## CeRu4Sb12 (space group No. 204)
revPBE results
modulus of elasticity in shear (isotropic): 54.0 GPa
isotropic Young's modulus: 135 GPa
ν (polycrystalline): 0.250
elastic tensor component C11: 186 GPa
elastic tensor component C12: 41.6 GPa
elastic tensor component C13: 41.6 GPa
observed: C11 155 GPa (filled skutterudite, single crystal, 4.2 K, ultrasonic phase comparison)

## zinc blende gallium arsenide
DFT (LDA) results
modulus of elasticity in shear (isotropic): 45.8 GPa
isotropic Young's modulus: 114 GPa
ν (polycrystalline): 0.244
elastic tensor component C11: 117 GPa
elastic tensor component C12: 53.1 GPa
elastic tensor component C13: 53.1 GPa
observed: shear modulus 46.6 GPa, Young's modulus 119 GPa (single crystal), Poisson's ratio 0.25, C11 118.8 GPa (single crystal, 293 K, ultrasonic), C12 54 GPa

## RhAs3 (rhodium triarsenide) (space group No. 204)
BEEF-vdW results
modulus of elasticity in shear (isotropic): 68.8 GPa
isotropic Young's modulus: 169 GPa
ν (polycrystalline): 0.231
elastic tensor component C11: 202 GPa
elastic tensor component C12: 56.4 GPa
elastic tensor component C13: 56.4 GPa

## dwornikite (NiSO4·H2O)
PBE0 results
modulus of elasticity in shear (isotropic): 35.7 GPa
isotropic Young's modulus: 90.4 GPa
ν (polycrystalline): 0.265
elastic tensor component C11: 157 GPa
elastic tensor component C12: 67.5 GPa
elastic tensor component C13: 35.7 GPa

## body-centered orthorhombic beryllium hydride
r2SCAN+D3 results
modulus of elasticity in shear (isotropic): 28.2 GPa
isotropic Young's modulus: 64.2 GPa
ν (polycrystalline): 0.138
elastic tensor component C11: 57.1 GPa
elastic tensor component C12: 3.2 GPa
elastic tensor component C13: 3.6 GPa

## bct indium
RPBE results
modulus of elasticity in shear (isotropic): 4.08 GPa
isotropic Young's modulus: 11.7 GPa
ν (polycrystalline): 0.436
elastic tensor component C11: 39.6 GPa
elastic tensor component C12: 22.7 GPa
elastic tensor component C13: 29.6 GPa
observed: shear modulus 3.8 GPa (tetragonal), Young's modulus 10.6 GPa (body-centred tetragonal, 293 K), Poisson's ratio 0.45 (tetragonal), C11 45.1 GPa (bct, single crystal, 300 K), C12 40.06 GPa (bct, single crystal, 300 K), C13 40.51 GPa (tetragonal)

## titanite-type CaSi2O5 (space group No. 15)
DFT (LDA) results
modulus of elasticity in shear (isotropic): 63.6 GPa
isotropic Young's modulus: 171 GPa
ν (polycrystalline): 0.343
elastic tensor component C11: 278 GPa
elastic tensor component C12: 94.8 GPa
elastic tensor component C13: 98.3 GPa

## Bi2MnTe4 (manganese bismuth telluride) (space group No. 166)
MS2 results
modulus of elasticity in shear (isotropic): 16.5 GPa
isotropic Young's modulus: 39.8 GPa
ν (polycrystalline): 0.203
elastic tensor component C11: 64.4 GPa
elastic tensor component C12: 18.4 GPa
elastic tensor component C13: 12.3 GPa

## Ca3Fe2Si3O12 (space group Ia-3d)
vdW-DF2 results
modulus of elasticity in shear (isotropic): 73.5 GPa
isotropic Young's modulus: 186 GPa
ν (polycrystalline): 0.263
elastic tensor component C11: 236 GPa
elastic tensor component C12: 78.7 GPa
elastic tensor component C13: 78.7 GPa
observed: shear modulus 90 GPa (andradite, garnet, single crystal, 298 K, 96 mol% andradite), C11 289 GPa (andradite, garnet, single crystal, 298 K, 96 mol% andradite), C12 92 GPa (andradite, garnet, single crystal, 298 K, 96 mol% andradite)

## Ti4Ni2O (space group No. 227)
BEEF-vdW results
modulus of elasticity in shear (isotropic): 72.0 GPa
isotropic Young's modulus: 189 GPa
ν (polycrystalline): 0.311
elastic tensor component C11: 265 GPa
elastic tensor component C12: 118 GPa
elastic tensor component C13: 118 GPa
observed: Ti4Ni2O (phase not stated): Young's modulus 261.9 GPa (reaction phase in brazed joint, nanoindentation)

## γ'-MoC (space group P63/mmc)
HSE06+D3 results
modulus of elasticity in shear (isotropic): 152 GPa
isotropic Young's modulus: 404 GPa
ν (polycrystalline): 0.331
elastic tensor component C11: 610 GPa
elastic tensor component C12: 186 GPa
elastic tensor component C13: 368 GPa
observed: MoC (hexagonal): Poisson's ratio 0.204

## rutile magnesium fluoride
optB86b-vdW results
modulus of elasticity in shear (isotropic): 51.1 GPa
isotropic Young's modulus: 130 GPa
ν (polycrystalline): 0.276
elastic tensor component C11: 132 GPa
elastic tensor component C12: 88.3 GPa
elastic tensor component C13: 59.8 GPa
observed: shear modulus 54.7 GPa (298 K, ultrasonic pulse superposition), Young's modulus 140 GPa (single crystal), Poisson's ratio 0.269, C11 140.8 GPa (single crystal, 300 K), C12 88 GPa (single crystal), C13 62 GPa (single crystal)

## KF (space group Fm-3m)
r2SCAN+D3 results
modulus of elasticity in shear (isotropic): 18.7 GPa
isotropic Young's modulus: 48.2 GPa
ν (polycrystalline): 0.286
elastic tensor component C11: 84.4 GPa
elastic tensor component C12: 14.1 GPa
elastic tensor component C13: 14.1 GPa
observed: shear modulus 16.4 GPa, Young's modulus 41 GPa, Poisson's ratio 0.274 (298 K), C11 64.85 GPa (B1, single crystal, 298 K, adiabatic), C12 14.6 GPa (NaCl structure, single crystal, 298 K, adiabatic, ultrasonic)

## GdFeO3 (gadolinium orthoferrite) (space group No. 62)
optB86b-vdW results
modulus of elasticity in shear (isotropic): 72.4 GPa
isotropic Young's modulus: 191 GPa
ν (polycrystalline): 0.319
elastic tensor component C11: 264 GPa
elastic tensor component C12: 143 GPa
elastic tensor component C13: 135 GPa

## CoFe2O4 (space group Imma)
PBE+U results
modulus of elasticity in shear (isotropic): 64.2 GPa
isotropic Young's modulus: 171 GPa
ν (polycrystalline): 0.332
observed: CoFe2O4 (Fd-3m): Poisson's ratio 0.307 (polycrystal, 95% dense, ultrasonic longitudinal and transverse speeds)

## CeRhAs (space group No. 62)
r2SCAN+rVV10 results
modulus of elasticity in shear (isotropic): 34.6 GPa
isotropic Young's modulus: 93.8 GPa
ν (polycrystalline): 0.355
elastic tensor component C11: 110 GPa
elastic tensor component C12: 57.0 GPa
elastic tensor component C13: 80.5 GPa

## Ta4AlC3 MAX phase
r2SCAN+rVV10 results
modulus of elasticity in shear (isotropic): 161 GPa
isotropic Young's modulus: 400 GPa
ν (polycrystalline): 0.239
elastic tensor component C11: 494 GPa
elastic tensor component C12: 138 GPa
elastic tensor component C13: 146 GPa
observed: shear modulus 132 GPa, Young's modulus 324 GPa (β, 413 MAX phase), Poisson's ratio 0.23 (β)

## Nb2CAs MAX phase
LAK results
modulus of elasticity in shear (isotropic): 125 GPa
isotropic Young's modulus: 312 GPa
ν (polycrystalline): 0.243
elastic tensor component C11: 332 GPa
elastic tensor component C12: 107 GPa
elastic tensor component C13: 149 GPa

## NdB6 (neodymium hexaboride) (space group No. 221)
optB88-vdW results
modulus of elasticity in shear (isotropic): 109 GPa
isotropic Young's modulus: 271 GPa
ν (polycrystalline): 0.243
elastic tensor component C11: 461 GPa
elastic tensor component C12: 33.2 GPa
elastic tensor component C13: 33.2 GPa
observed: C11 469 GPa (single crystal, 200 K, ultrasonic), C12 73 GPa (single crystal, 200 K, ultrasonic)

## ZrB12 (zirconium dodecaboride) (space group No. 225)
DFT-PBEsol results
modulus of elasticity in shear (isotropic): 208 GPa
isotropic Young's modulus: 484 GPa
ν (polycrystalline): 0.165
elastic tensor component C11: 442 GPa
elastic tensor component C12: 140 GPa
elastic tensor component C13: 140 GPa
observed: C11 443 GPa (low-temperature measurement), C12 129 GPa (low-temperature measurement)

## zinc gallate spinel
RPBE results
modulus of elasticity in shear (isotropic): 73.8 GPa
isotropic Young's modulus: 191 GPa
ν (polycrystalline): 0.295
elastic tensor component C11: 216 GPa
elastic tensor component C12: 125 GPa
elastic tensor component C13: 125 GPa
observed: Young's modulus 227 GPa (polycrystal)

## beryl (Be3Al2Si6O18)
HSEsol results
modulus of elasticity in shear (isotropic): 79.0 GPa
isotropic Young's modulus: 208 GPa
ν (polycrystalline): 0.319
elastic tensor component C11: 318 GPa
elastic tensor component C12: 138 GPa
elastic tensor component C13: 129 GPa
observed: shear modulus 78.76 GPa (beryl, single crystal, 298 K, sample of density 2.724 g/cm3, Hill average from single-crystal elastic constants, ultrasonic pulse), Poisson's ratio 0.309 (beryl, single crystal, 298 K, sample of density 2.698 g/cm3, Hill average from single-crystal elastic constants, ultrasonic pulse), C11 280 GPa (beryl, single crystal, 298 K), C12 128.9 GPa (hexagonal, single crystal, 298 K), C13 118.5 GPa (hexagonal, single crystal, 298 K)

## ReB4 (space group P63/mmc)
revTPSS results
modulus of elasticity in shear (isotropic): 234 GPa
isotropic Young's modulus: 566 GPa
ν (polycrystalline): 0.212
elastic tensor component C11: 595 GPa
elastic tensor component C12: 144 GPa
elastic tensor component C13: 126 GPa

## C15 ZrFe2
HSEsol results
modulus of elasticity in shear (isotropic): 77.2 GPa
isotropic Young's modulus: 194 GPa
ν (polycrystalline): 0.257
elastic tensor component C11: 235 GPa
elastic tensor component C12: 82.6 GPa
elastic tensor component C13: 82.6 GPa
observed: shear modulus 73.9 GPa (polycrystal, sound velocities), Young's modulus 186 GPa (polycrystal, sound velocities), Poisson's ratio 0.26 (polycrystal, derived from the sound-velocity E and G of Okada et al.)